The (010) surface of Sc4InN5 (Immm) (6.8 Å film) was studied in DFT-LDA, where its electron affinity equals 3.59 eV.
a LiSiNO(100) slab (Pca21) (slab thickness = 5.2 Å) was studied in WC, where its ionisation energy equals 5.92 eV.
a hexagonal La2O3(11-20) slab (slab thickness = 5.9 Å) was studied in r2SCAN meta-GGA, where its ionisation energy equals 3.82 eV.
Within PET-OMat-S (machine-learned potential), a neutral Si-on-Ge antisite (next to 6 Co and 3 Ti) in Ti3Co3Ge2Si (P3) (27-atom cell, from the pure elements) is found to have an E_f of -0.65 eV.
Within DFT (PBEsol), a rock-salt HfN(110) slab (slab thickness = 8.0 Å) is found to have a workfunction of 3.66 eV. Experiment gives HfN (Fm-3m) a work function of 3.7 eV.
Ru2GeSi (P21) was studied in MACE-MPA-0 (machine-learned potential), where its cell volume per atom equals 13.9 Å³ per atom.
The (11-20) surface of Cd2Zn3S3Te2 (R3m) (4.1 Å film) was studied in PBE+D3, where its electron affinity equals 3.20 eV.
Within PBE+D3, a NaCl(110) slab (slab thickness = 6.0 Å) (remark: doubtful: it includes the strain energy of another functional's geometry) is found to have an E_surf of 0.50 J/m2. In experiments on NaCl (Fm-3m), the surface energy is 0.3 J/m² (in air, splitting).
Within SevenNet-l3i5 (machine-learned potential), a HfTiO4(010) slab (Pc) (slab thickness = 14.2 Å) is found to have an E_surf of 0.89 J/m2.
AuAgI2 (R3m) was studied in DFT (PBEsol), where its cell volume per atom equals 32.9 Å³ per atom.
half-Heusler ScPdSb (F-43m) was studied in r²SCAN+D3(BJ)-ATM, where its calculated largest energy gap near the Fermi level equals 0.338 eV and its calculated energy gap between occupied and unoccupied states equals 0.338 eV. Measurements on ScPdSb (F-43m) find a band gap of 0.23 eV.
Within r2SCAN meta-GGA, Cd6MgHg5S6Te6 (P31m) is found to have a calculated density of 6.087 g/cm³, a mean NN distance of 2.640 angstrom, an a-axis length of 7.622 angstrom, a c-axis length of 14.42 angstrom, a mean nearest-neighbour (NN) distance of mercury for a coordination number of 4 of 2.738 angstrom and a mean nearest-neighbour (NN) distance of magnesium for a coordination number of 4 of 2.745 angstrom.
a TiNiGe(010) slab (Pnma) (slab thickness = 3.8 Å) was studied in SevenNet-l3i5 (machine-learned potential), where its E_surf equals 1.53 J/m2.
The (010) surface of Sc4AlN5 (Immm) (8.9 Å film) was studied in DFT (PBE) (remark: doubtful: it includes the strain energy of another functional's geometry), where its E_surf equals 1.07 J/m2.
a Nb2WCrN2(110) slab (P4mm) (slab thickness = 8.7 Å) was studied in r2SCAN meta-GGA (remark: doubtful), where its E_surf equals 2.43 J/m2.
The (100) surface of cubic GeTe (Fm-3m) (6.0 Å film) was studied in r2SCAN meta-GGA (remark: doubtful: it includes the strain energy of another functional's geometry), where its E_surf equals 0.11 J/m2.
Bi substituting for Se in SbSeI (Pnma) (1 in 8) was studied in PBE+D3(BJ) (remark: doubtful), where its M_tot per cell equals 0.987 μB.
Within DFT (PBE), a Co2Cu(001) slab (C2/m) (slab thickness = 11.3 Å) is found to have a calculated Eg of 0.00 eV.
Within DFT (PBEsol), Li3TlTe2Se (P4/mmm) is found to have a cell volume per atom of 27.9 Å³ per atom.
a PtAl4(110) slab (I4/m) (slab thickness = 13.1 Å) was studied in DFT (PBE), where its workfunction equals 4.40 eV.
a NiAs-type TiS(10-10) slab (slab thickness = 11.3 Å) was studied in r2SCAN meta-GGA, where its DOS near EF (about ±0.2 eV) equals 0.825 states/eV per atom.
Within DFT (PBE), a Mn2SiGe(001) slab (P21) (slab thickness = 9.2 Å) is found to have a net magnetization of 0.86 μB per atom.
a Pb4S3Te(100) slab (C2/m) (slab thickness = 14.2 Å) was studied in DFT (PBE), where its mean NN distance equals 2.804 angstrom, its distance between the top and bottom atomic planes of the slab equals 14.06 angstrom and its minimum interatomic distance equals 2.617 angstrom.
a K2Zn6O7(110) slab (P42/mnm) (slab thickness = 7.7 Å) was studied in r2SCAN meta-GGA, where its electron affinity equals 3.21 eV.